{"compound": "triclinic CuRuLa3", "space_group": "P-1", "method": "DFT-r2SCAN", "volume per atom [A^3/atom]": 27.5}
{"compound": "orthorhombic RuCr5V6", "space_group": "Immm", "method": "DFT-r2SCAN", "volume per atom [A^3/atom]": 12.8}
{"compound": "cubic Sn2Sc6N", "space_group": "Fm-3m", "method": "DFT-r2SCAN", "volume per atom [A^3/atom]": 20.1}
{"compound": "monoclinic RhLaKO3", "space_group": "C2/m", "method": "DFT-r2SCAN", "volume per atom [A^3/atom]": 16.0}
{"compound": "monoclinic CuV2", "space_group": "P2_1/m", "method": "DFT-r2SCAN", "volume per atom [A^3/atom]": 12.8}
{"compound": "monoclinic Ni4La11Si6", "space_group": "C2/m", "method": "DFT-r2SCAN", "volume per atom [A^3/atom]": 26.0}
{"compound": "triclinic C16H13N3O2", "space_group": "P-1", "method": "r2SCAN+rVV10", "volume per atom [A^3/atom]": 9.4}
{"compound": "rhombohedral Pt3SrBa3", "space_group": "R-3", "method": "DFT-r2SCAN", "volume per atom [A^3/atom]": 34.1}
{"compound": "tetragonal AgIrSrGe", "space_group": "P4/nmm", "method": "DFT-r2SCAN", "volume per atom [A^3/atom]": 22.9}
{"compound": "monoclinic ordered HfNiSn0.5Ge0.5", "space_group": "Pm", "method": "DFT-r2SCAN", "volume per atom [A^3/atom]": 17.6}
{"compound": "trigonal IrCdCsBr6", "space_group": "P312", "method": "r2SCAN+rVV10", "volume per atom [A^3/atom]": 35.9}
{"compound": "monoclinic C3H5CuN4S", "space_group": "P2_1/c", "method": "r2SCAN+rVV10", "volume per atom [A^3/atom]": 10.1, "experimental value": "volume 10.75 Å³/atom (293 K, diffraction)"}
{"compound": "monoclinic Li3FrS2", "space_group": "C2/m", "method": "DFT-r2SCAN", "volume per atom [A^3/atom]": 22.5}
{"compound": "triclinic Rh2ZnCuLa4O12", "space_group": "P-1", "method": "DFT-r2SCAN", "volume per atom [A^3/atom]": 12.3}
{"compound": "FrCuVF6", "space_group": "Imma", "method": "r2SCAN+U", "volume per atom [A^3/atom]": 15.8}
{"compound": "rhombohedral CrLa6O12", "space_group": "R-3", "method": "DFT-r2SCAN", "volume per atom [A^3/atom]": 15.6}
{"compound": "cubic NiSr6Ba2", "space_group": "Fm-3m", "method": "DFT-r2SCAN", "volume per atom [A^3/atom]": 51.9}
{"compound": "triclinic C30H14F10", "space_group": "P-1", "method": "r2SCAN+rVV10", "volume per atom [A^3/atom]": 10.0}
{"compound": "rhombohedral Np3LaK4Te8", "space_group": "R-3m", "method": "r2SCAN+rVV10", "volume per atom [A^3/atom]": 37.2}
{"compound": "rhombohedral Co7Ti6", "space_group": "R-3m", "method": "DFT-r2SCAN", "volume per atom [A^3/atom]": 13.1}
{"compound": "monoclinic VTeI", "space_group": "P2_1/m", "method": "r2SCAN+rVV10", "volume per atom [A^3/atom]": 29.1}
{"compound": "monoclinic BaNbO6As", "space_group": "P2_1/c", "method": "DFT-r2SCAN", "volume per atom [A^3/atom]": 15.6}
{"compound": "Ti5Ir3", "space_group": "P63/mcm", "method": "DFT-r2SCAN", "volume per atom [A^3/atom]": 15.8}
{"compound": "monoclinic BaNiP2O8", "space_group": "C2/m", "method": "r2SCAN+U", "volume per atom [A^3/atom]": 12.7}
{"compound": "rhombohedral Fe3Sc", "space_group": "R-3m", "method": "DFT-r2SCAN", "volume per atom [A^3/atom]": 14.3}
{"compound": "rhombohedral Ag3Ba", "space_group": "R-3m", "method": "DFT-r2SCAN", "volume per atom [A^3/atom]": 27.4}
{"compound": "orthorhombic CoFr3F7", "space_group": "Pbam", "method": "r2SCAN+U", "volume per atom [A^3/atom]": 20.7}
{"compound": "monoclinic Ag2La2As3", "space_group": "C2/m", "method": "DFT-r2SCAN", "volume per atom [A^3/atom]": 24.4}
{"compound": "tetragonal Eu2Sr2BaCl10", "space_group": "I4/mmm", "method": "r2SCAN+rVV10", "volume per atom [A^3/atom]": 28.6}
{"compound": "monoclinic ordered NaIn0.5Ga0.5Br2", "space_group": "P2/m", "method": "r2SCAN+rVV10", "volume per atom [A^3/atom]": 29.2}
{"compound": "tetragonal Al2AuRhLa", "space_group": "P4/nmm", "method": "DFT-r2SCAN", "volume per atom [A^3/atom]": 19.8}
{"compound": "EuCdP2O7", "space_group": "P-1", "method": "DFT-r2SCAN", "volume per atom [A^3/atom]": 12.9}